DFT results

| compound | space group | system | theory | remark | volume [Å³ per atom] | lab value |
|---|---|---|---|---|---|---|
| RbKAu2SeS | Amm2 | - | MACE-MPA-0 (machine-learned potential) | - | 32.5 | - |
| InBa2Si3 | Cm | - | HSE06 | - | 28.2 | - |
| caesium zirconium chloride (Cs2ZrCl6) | P-3m1 | ε_[1-100] = +0.5%, uniaxial | PET-OMAD-S (machine-learned potential) | - | 30.2 | unstrained Cs2ZrCl6 (Fm-3m): volume 31.50 Å³/atom (diffraction) |
| VZnAgO4 | I-4 | -0.8% (100) biaxial strain | LDA | - | 14.3 | - |
| Hg2SeTe | R3m | +4.5% (11-20) biaxial strain | PBEsol | - | 33.1 | - |
| RuAgLiH6 | P-6m2 | - | PET-OMat-S (machine-learned potential) | - | 10.3 | - |
| MoZrSi | Fmmm | - | PBEsol | - | 16.1 | - |
| dilithium peroxide (LiO) | C2/m | - | LDA | - | 8.5 | LiO (P63/mmc): volume 8.37 Å³/atom (diffraction) |
| C54 titanium digermanide | - | +1% (001) biaxial strain | LDA | - | 15.4 | unstrained TiGe2 (Fddd): volume 15.97 Å³/atom (diffraction) |
| tetragonal perovskite lead(II) titanate | - | - | LDA | doubtful: it relaxed to a cell whose proportions differ from the given one's by over 8% | 11.9 | volume 12.62 Å³/atom (298 K, diffraction) |
| NbTaGeSi3 | P4mm | - | r2SCAN | - | 15.0 | - |
| Pd2InGa | Cmmm | - | SevenNet-0 (machine-learned potential) | - | 16.6 | - |
| diyttrium triselenide (Y2Se3) | R-3c | - | PET-MAD-S 1.6 (machine-learned potential) | - | 29.0 | - |
| Al4Ir5W | P4/mmm | - | PBEsol | - | 13.6 | - |
| AgYS2 | P-421m | - | PBEsol | - | 21.0 | - |
| rock salt zinc monosulfide | Fm-3m | - | r2SCAN | - | 16.2 | ZnS (8-layer polytype, P63mc): volume 19.71 Å³/atom (diffraction) |
| RhAlF6 | R-3 | - | PET-MAD-S 1.6+D3(BJ) (machine-learned potential) | - | 10.9 | - |
| LiNa2Sb | F-43m | - | PBEsol | - | 22.6 | - |
| RuNb3CN2 | Immm | - | HSE06 | - | 11.5 | - |
| BaMg5P4 | P-3m1 | +2.25% uniaxial strain along [1-100] | vdW-DF2 | - | 23.4 | - |
| NiPt4Co | P4/mmm | ε_[100] = +2.25%, uniaxial | HSE06 | - | 14.4 | - |
| BiKO2 | C2/c | +1% (010) biaxial strain | PET-MAD-S 1.6+D3(BJ) (machine-learned potential) | - | 18.7 | unstrained BiKO2 (C2/c): volume 18.92 Å³/atom (diffraction) |
| tungsten triselenide (WSe3) | Im-3 | - | r2SCAN | - | 22.4 | - |
| ZnHg4S5 | I-4m2 | ε_[100] = +1%, uniaxial | optB88-vdW | - | 25.4 | - |
| SnSr2 | Fm-3m | - | PET-OMat-S (machine-learned potential) | - | 43.1 | SnSr2 (Pnma): volume 37.95 Å³/atom (diffraction) |
| ZnTiZr | I4mm | - | r²SCAN+SOC | - | 18.2 | - |
| Mo3Ti5 | Im-3m | - | r²SCAN-L | - | 16.1 | - |
| CsMgSbBr6 | P312 | - | HISS | - | 39.7 | - |
| Au5W | Cmmm | - | optB86b-vdW | - | 17.2 | - |
| V2InYO8 | I-4 | - | AM05 | - | 11.4 | - |
| AlB2-type yttrium disilicide | - | - | r²SCAN-L | - | 19.0 | volume 17.53 Å³/atom (diffraction) |
| Br3F | Cmc21 | - | r²SCAN+D4 | - | 27.6 | - |